La2Rh (space group R-3m) by HSEsol → calculated band gap 0.00 eV
Nb2AgC (space group P63/mmc) by HSE06 → calculated band gap 0.00 eV
Sr3CaHg2Ge2 (space group P-4m2) by LDA → volume 26.4 Å³/atom
omega-Nb (space group P6/mmm), +3% uniaxial strain along [1-100], other dimensions held by PBEsol → density of states within about 0.2 eV of the Fermi level 0.980 states/eV per atom, mean Fermi velocity 4.468 10⁵ m/s, energy relative to the unstrained cell 12.38 meV/atom, uniaxial stress, positive in tension 7.248 GPa
InAl3P3Sb (space group Pmm2), (001) biaxial strain, ε = +1.5% by r2SCAN → volume 24.1 Å³/atom
AlSe (space group R-3m), at the lattice parameters of AlTe by HSE06+D3(BJ) → calculated band gap 1.41 eV
In3GaAl2Sb6 (space group Pmm2) by evGW@r2SCAN → calculated band gap 1.01 eV
Mg2CdZn3S6 (space group P3m1) by r2SCAN+rVV10 (remark: doubtful: it includes the strain energy of another functional's geometry) → formation energy -1.06 eV/atom
WPdNi (space group Cmcm) by RPA@r2SCAN → formation energy -0.02 eV/atom
CaSe (space group P63/mmc) by r2SCAN → volume 26.5 Å³/atom
Li2AuGa (space group F-43m) by r2SCAN → volume 14.7 Å³/atom; vs experimental value: volume = 14.81 Å³/atom (diffraction)
YScCu4 (space group C2/m) by r2SCAN (remark: without LO-TO splitting) → highest zone-center phonon frequency 260 cm-1
EuZnSi (space group P63/mmc) by MACE-MPA-0 (machine-learned potential) → lowest optical phonon at the zone centre (negative if imaginary) 74.82 cm⁻¹
Be2CdZn3Te6 (space group P3m1) by r2SCAN → volume 27.6 Å³/atom
ScCd3AlO6 (space group R3m), at the lattice parameters of ScZn3AlO6 by GW (G₀W₀@PBEsol) → calculated band gap 2.39 eV
PtFe2Ni (space group R-3m) by MACE-MPA-0 (machine-learned potential) → volume 13.1 Å³/atom
PtS6F2 (space group C2/m) by r2SCAN+rVV10 → hole mass (harmonic mean over directions) 1.063 m_e
W4Se5STe2 (space group P1) by r2SCAN+D3(BJ) → hole mass (harmonic mean over directions) 0.925 m_e, highest zone-centre vibration of the computed cell 374.2 cm⁻¹, energy of mixing from W2S3Te and W2Se3Te in the Cm structure 3.299 meV/atom
CsRbV2P4 (space group F-43m) by PBEsol (remark: without LO-TO splitting) → highest zone-center phonon frequency 522 cm-1
Mn3Ru (space group Pm-3m) by PET-OMat-S (machine-learned potential) → shear modulus (Hill average) 67.32 GPa, Young's modulus (Hill average) 173.0 GPa, elastic constant C11 174.7 GPa, elastic constant C12 113.8 GPa, elastic constant C44 113.6 GPa, Poisson's ratio (Hill average) 0.285
Ta3NbSe8 (space group R3m) by vdW-DF3-opt2 → volume 21.9 Å³/atom
Lu2Co2Al (space group Immm) by PBEsol (remark: without LO-TO splitting) → highest zone-center phonon frequency 332 cm-1
Na2TiSe3 (space group Imm2), at the lattice parameters of Ag2TiSe3 by HSE06 → calculated band gap 2.54 eV
RbLiS (space group F-43m) by PBEsol (remark: without LO-TO splitting) → highest zone-center phonon frequency 191 cm-1
GaAl3SbAs3 (space group R3m), -1.2% [1-100] uniaxial strain by M08-HX → calculated band gap 2.89 eV
BaLiSn (space group P63/mmc) by HSE06 → lowest optical phonon at the zone centre (negative if imaginary) -28.05 cm⁻¹
Hf2TiZr6Ag3 (space group Cmmm) by WC (remark: doubtful: it includes the strain energy of another functional's geometry) → energy of mixing from HfZr2Ag and TiZr2Ag in the P4/mmm structure 4.912 meV/atom
Mg2Ga2S5 (space group P-3m1) by r2SCAN+rVV10 → calculated band gap 1.83 eV
Sb4SeTe5 (space group C2/m) by r2SCAN+D4 → volume 32.2 Å³/atom
Cu3AsTe4 (space group I-42m), +2% uniaxial strain along [100], other dimensions held by HISS → density of states within about 0.2 eV of the Fermi level 0.093 states/eV per atom
rocksalt CaO, (111) biaxial strain, ε = -3% by r2SCAN → lowest optical phonon at the zone centre (negative if imaginary) 318.5 cm⁻¹
Cs3AsO4 (space group P63) by PBEsol (remark: without LO-TO splitting) → highest zone-center phonon frequency 762 cm-1